First-principles data

Pd₂InSb [Pmn2₁]; PET-OMAD-S (machine-learned potential); volume: 18.9 Å³ per atom
CaAgAs [P6̄2m], +0.8% equibiaxial strain in (0001); PBE+D3(BJ); volume: 21.1 Å³ per atom [lab value: unstrained CaAgAs (P-62m): volume = 21.32 Å³/atom (diffraction)]
Ta₃VO₁₀ [Pm], -1.5% equibiaxial strain in (100); r²SCAN; volume: 13.1 Å³ per atom
LaYCO [R3m]; PBE; volume: 17.4 Å³ per atom
VMo₄Si₁₀ [I4/mmm], pressure: 7.5 GPa; revTPSS; volume: 12.7 Å³ per atom
TiMo₂TaS₈ [Pmm2]; r2SCAN+rVV10; volume: 18.7 Å³ per atom
ordered Sb₂Se₀.₅Te₂.₅ [C2/m], -0.5% [100] uniaxial strain; PW91; volume: 33.2 Å³ per atom
NiPd [P3̄m1]; PBE; volume: 13.3 Å³ per atom
Ge₂Si [P3m1], +0.75% [112̄0] uniaxial strain; GFN1-xTB (tight binding); volume: 23.6 Å³ per atom
Ir3NiSi8 [Pmmm]; MACE-MPA-0 (machine-learned potential); volume: 15.1 Å³ per atom
CoAg [R3̄m], pressure: 3 GPa; MACE-MPA-0 (machine-learned potential); volume: 14.3 Å³ per atom
NbWO4 [Cmmm], +0.8% uniaxial strain along [010]; PBEsol; volume: 11.4 Å³ per atom
SrFe₂HfO₆ [R3], +1% equibiaxial strain in (0001); MACE-MPA-0 (machine-learned potential); volume: 12.4 Å³ per atom
cadmium hafnate [C2/m]; PBEsol (remark: doubtful); volume: 13.6 Å³ per atom
otavite (CdCO3) [R-3c]; SevenNet-0 (machine-learned potential); volume: 12.0 Å³ per atom [lab value: volume = 11.39 Å³/atom (diffraction)]
ordered InTe₀.₆S₀.₄ [I4/mmm]; PBEsol; volume: 26.6 Å³ per atom
ordered HgS₀.₅Te₀.₅ [R3m]; r²SCAN; volume: 30.8 Å³ per atom
Li2AgIn [Fm-3m]; PET-OMAD-S (machine-learned potential); volume: 16.3 Å³ per atom [lab value: Li2AgIn (F-43m): volume = 17.74 Å³/atom (diffraction)]
zinc-blende AlAs [F-43m], at 3 GPa; PBEsol; volume: 22.1 Å³ per atom [lab value: AlAs (F-43m) at ambient pressure: volume = 22.67 Å³/atom (diffraction)]
cubic gallium(III) nitride, +1% equibiaxial strain in (001); GFN1-xTB (tight binding); volume: 13.0 Å³ per atom [lab value: unstrained GaN (P63mc): volume = 11.52 Å³/atom (diffraction)]
ordered Sn₀.₅Si₀.₅Se₂ [C2]; MACE-MPA-0 (machine-learned potential); volume: 33.2 Å³ per atom
Ba₂CoCuO₆ [P3̄m1], -1.5% [0001] uniaxial strain; PBEsol; volume: 13.0 Å³ per atom
CsCl-type rhodium aluminide; SevenNet-l3i5 (machine-learned potential); volume: 13.6 Å³ per atom
SnSSe [P3m1]; LDA; volume: 23.3 Å³ per atom